{"formula": "silver copper gold antimonide (Ag4CuAu3Sb4)", "sg": "I-42m, tetragonal", "xc": "MACE-MPA-0 (machine-learned potential)", "formation energy per atom [eV/atom]": 0.02}
{"formula": "Mg-Ti-Pt-Cu compound MgTiPtCu", "sg": "F-43m, cubic", "case": "on the lattice of MgTiPtPd", "xc": "HSE06", "mean density of states in a window of roughly ±0.2 eV centred on EF [states/eV per atom]": 0.623, "Fermi-surface average of vF [10⁵ m/s]": 4.089}
{"formula": "CuAgCdSiS2Te2", "sg": "C2, monoclinic", "xc": "r2SCAN", "minimum optical phonon frequency ω_min at the Γ point (imaginary modes negative) [cm⁻¹]": 30.02}
{"formula": "Hg-Al compound HgAl2", "sg": "Fm-3m, cubic", "xc": "HSE06", "mean density of states in a window of roughly ±0.2 eV centred on EF [states/eV per atom]": 0.217, "Fermi-surface average of vF [10⁵ m/s]": 11.72}
{"formula": "Sn3S4Te2", "sg": "P3m1, trigonal", "xc": "rVV10", "formation energy per atom [eV/atom]": -0.29}
{"formula": "ordered Ba0.5Sr0.5SeO4", "sg": "R-3, rhombohedral", "xc": "HSE06", "formation energy per atom [eV/atom]": -1.70}
{"formula": "InGa5Te3Se3", "sg": "Cm, monoclinic", "xc": "LDA", "hole conductivity effective mass (directional harmonic mean) [m0]": 0.337}
{"formula": "lanthanum yttrium germanide (La2YGe)", "sg": "P4/mmm, tetragonal", "xc": "SCAN+rVV10", "mean density of states in a window of roughly ±0.2 eV centred on EF [states/eV per atom]": 1.089, "Fermi-surface average of vF [10⁵ m/s]": 3.612}
{"formula": "BaPbBO3Br", "sg": "P3, trigonal", "case": "+2.4% biaxial strain in the (0001) plane", "xc": "r2SCAN", "E_strained − E_unstrained [meV/atom]": 6.632, "average in-plane stress (tensile positive) [GPa]": 1.900}
{"formula": "ordered KLiSe0.5Te0.5", "sg": "P4mm, tetragonal", "xc": "mBJ", "hole conductivity effective mass (directional harmonic mean) [m0]": 1.222}
{"formula": "Sn3TeS2Se3", "sg": "P3m1, trigonal", "xc": "r2SCAN+rVV10", "remark": "without LO-TO splitting", "highest-frequency Γ mode without LO–TO splitting [cm⁻¹]": 322}
{"formula": "Hf-V-Mo-Ga compound Hf4VMo3Ga4", "sg": "I-42m, tetragonal", "xc": "PET-OMat-S (machine-learned potential)", "transverse elastic wave velocity in the polycrystal [km/s]": 1.998, "θD from elastic constants [K]": 258.7}
{"formula": "barium silver germanide (BaAgGe3)", "sg": "Fmm2, orthorhombic", "xc": "PET-MAD-S 1.6 (machine-learned potential)", "max. Γ phonon freq. (computed cell) [cm⁻¹]": 190.3}
{"formula": "Nb6CN2", "sg": "P-31m", "xc": "MS-PBEl", "mean density of states in a window of roughly ±0.4 eV centred on EF [states/eV per atom]": 0.362, "Nb2N–Nb2C mixing energy (P-31m endmembers as reference) [meV/atom]": -8.591}
{"formula": "ordered Cd0.8Hg0.2Se0.4Te0.6", "sg": "Imm2, orthorhombic", "xc": "HSE06", "remark": "without LO-TO splitting", "highest-frequency Γ mode without LO–TO splitting [cm⁻¹]": 175}
{"formula": "rock salt SrS", "sg": "Fm-3m, cubic", "xc": "PET-MAD-S 1.6 (machine-learned potential)", "mean atomic volume [Å³ per atom]": 27.7, "measured": "volume 27.27 Å³/atom (diffraction)"}